Ca5VN5 (Pbcm): calculated and measured properties

Volume: calculated: r2SCAN 15.26 Å³/atom | experiment: 15.46 Å³/atom (295 K, diffraction)